Simulation summary

Ba$_2$VInAl$_2$S$_8$ in P-42m | r²SCAN | volume per atom: 27 A^3/atom
InGa$_5$Te$_3$Se$_3$ in Cm, pressure: 1.5 GPa | PET-OMat-S+D3(BJ) (machine-learned potential) | volume per atom: 26 A^3/atom
Ti6TeS in Pm | PET-OMat-S (machine-learned potential) | volume per atom: 17 A^3/atom
Ta$_3$VNi$_2$ in Fmm2 | PET-OMat-S (machine-learned potential) | volume per atom: 15 A^3/atom
BaSrMg$_2$Ag$_2$ in Cmcm | GGA-PBEsol | volume per atom: 29 A^3/atom
bcc Ta | DFT-LDA | volume per atom: 17 A^3/atom; vs experiment: volume = 18.01 Å³/atom (diffraction)
MgMnCoPt in P-42m, ε$_{biax}$ = -1% in the (100) plane | MACE-MPA-0 (machine-learned potential) | volume per atom: 14 A^3/atom
chalcopyrite CuBSe2 in I-42d, -3% biaxial strain in the (001) plane | r²SCAN | volume per atom: 16 A^3/atom